VCo3P3 in Pbam, no spin by r2SCAN+rVV10 → volume 11.9 Å³/atom
HfCr$_4$C$_5$ in No. 194 by r2SCAN → volume 9.1 Å³/atom
NiZrSe$_5$ in No. 12 by r2SCAN+rVV10 → volume 22.4 Å³/atom
Cu3RuO5 in P2/m by r2SCAN → volume 10.9 Å³/atom
NaMnAs in No. 129 by r2SCAN+rVV10 → volume 20.1 Å³/atom [experimental value: volume 20.87 Å³/atom (diffraction)]
ZnNi$_3$O$_4$ in No. 221 by r2SCAN+U → volume 9.3 Å³/atom
Cr$_4$Ti$_5$Si$_3$O$_{20}$ in No. 5 by r2SCAN+U → volume 11.5 Å³/atom
RbSiB3 in R-3m by r2SCAN → volume 13.8 Å³/atom
ZrNb2O7 in P21/c by r2SCAN+rVV10 → volume 12.2 Å³/atom
Zr$_6$AlGe in No. 12 by r2SCAN → volume 21.2 Å³/atom
NbMn$_5$Ru$_4$ in No. 65 by r2SCAN → volume 13.9 Å³/atom
erbium nickel scandium oxide (ErNi₂ScO₅) in Pbam by r2SCAN+U → volume 10.7 Å³/atom